In experiments on Na2Mn3Cl8 (R-3m), the volume is 24.19 Å³/atom (diffraction). PBE gives Na2Mn3Cl8 (R-3m) a cell volume per atom of 25 Å3/atom.